DFT results

wurtzite-stannite copper zinc tin sulphide (at a pressure of 4 GPa) was studied in r2SCAN, where its average volume per atom equals 18.9 Å^3/atom. When Cu2ZnSnS4 (I-4) at ambient pressure is measured, the volume is 20.02 Å³/atom (293 K, diffraction).
Within HSE06@PBE, HfSn3O8 (P2) (at 12 GPa) is found to have a computed electronic band gap of 4.64 eV.
Within HSE06, Cd₃ZnSSe₃ (P3m1) is found to have a lattice constant a of 4.210 Å, a c-axis length of 13.91 Å, a D_calc of 5.225 g/cm³, an average nearest-neighbour interatomic distance of 2.561 Å, a shortest bond length from Cd to its first coordination sphere of 2.547 Å and a longest Cd bond length in the first coordination shell of 2.648 Å.
Within optB88-vdW, HfMnAu₆ (C2/m) is found to have a computed electronic band gap of 0.00 eV.
HfZrTi₂Nb₄Ge₄ (Amm2) (+1% strain applied along the [100] axis) was studied in MACE-MPA-0 (machine-learned potential), where its E(ε) − E(0) equals 1.427 meV/atom and its applied uniaxial stress (σ > 0 for tension) equals 2.515 GPa.
Within HISS, Fe2PtAgNi4 (P4/mmm) is found to have a net magnetization of 1.35 μB per atom.
LaAgPb₂Al (I4̄m2) (fixed LaAgGa₂Al cell) was studied in r2SCAN, where its average nearest-neighbour interatomic distance equals 2.734 Å and its mean bond length between the Pb site and its 5 nearest neighbours equals 2.599 Å.
Within HSE06, Co₃Al₂B₂ (Cmmm) is found to have a N(E) within ~0.2 eV of EF of 0.382 states/eV per atom.
Within TM, Sc₂OS₂ (P4/nmm) (+1.2% biaxial strain parallel to (001)) is found to have an average volume per atom of 17.4 Å^3/atom.
Au2CdGeTe4 (Pmm2) was studied in r2SCAN, where its N(E) within ~0.4 eV of EF equals 0.297 states/eV per atom and its E − E(I4̄2m ordering) equals 22.93 meV/atom.
Within r2SCAN, GaBiS4 (Cmmm) is found to have an E_f of -0.06 eV atom⁻¹.
Within r2SCAN, Ga2Sc3N5 (C2/m) (+3% biaxial strain in the (010) plane, other dimensions held) is found to have a hole effective mass (harmonic mean over directions) of 0.464 m₀ and a mean in-plane normal stress in the tension-positive convention of 12.96 GPa.
Within r2SCANh, LiNbO₃ (lithium metaniobate) (R3̄c) (fixed LiUO₃ cell) is found to have a computed minimum vertical band gap of 2.929 eV. When unstrained LiNbO3 (R3c) is measured, the smallest direct gap is 4.12 eV (optical absorption).
B₇N₂P₅ (I4̄m2) was studied in HSE06, where its computed electronic band gap equals 1.38 eV.
Within LDA, InCu₂Sb (P2₁/m) (remark: doubtful: it includes the strain energy of another functional's geometry) is found to have an E_f of 0.10 eV atom⁻¹.
Within OFR2, SrCaAu₂Ga₂ (P3̄m1) (-1% strain applied along the [0001] axis) (remark: doubtful: the k-mesh, or the interpolation on it, may be too coarse) is found to have a N(E) within ~0.2 eV of EF of 0.548 states/eV per atom.
Within MACE-MPA-0 (machine-learned potential), PbCO₃ (lead(II) carbonate) (Pmmn) is found to have an E_f of -1.49 eV atom⁻¹. When PbCO3 (cerussite, Pnma) is measured, the formation enthalpy is -167.6 kcal/mol (298 K).
Within PBEsol, Co2Ti3Ge4 (C2/m) is found to have an average volume per atom of 14.3 Å^3/atom.
In3GaSe3S (R3m) (+3.6% shear strain between [11-20] and [0001]) was studied in vdW-DF2, where its average electron effective mass equals 0.08 m₀.
Within r2SCAN+SOC, Y₃LuC₃ (Cc) is found to have a hole effective mass (harmonic mean over directions) of 0.228 m₀.
hcp nickel (P6₃/mmc) (-1.5% strain applied along the [0001] axis) was studied in LDA, where its N(E) within ~0.2 eV of EF equals 2.024 states/eV per atom, its ⟨vF⟩ equals 2.066 10⁵ m/s, its spin polarization near the Fermi level equals -82.25 % and its largest atomic spin magnetic moment equals 0.620 μB. In the lab, unstrained Ni (fcc, Fm-3m) shows an ordered moment of 0.6 μB (for Ni, 0 K, neutron diffraction).
Within PBEsol, HfNb2N (P4/nmm) is found to have a computed electronic band gap of 0.00 eV.
Within SevenNet-l3i5 (machine-learned potential), MgGa₂Te₄ (I422) (remark: without LO-TO splitting) is found to have a highest Γ-point phonon frequency of 214 cm⁻¹.
TaNb₂Ni₂Al₇ (Cm) (at a pressure of 4 GPa) was studied in HSE06, where its computed electronic band gap equals 0.00 eV.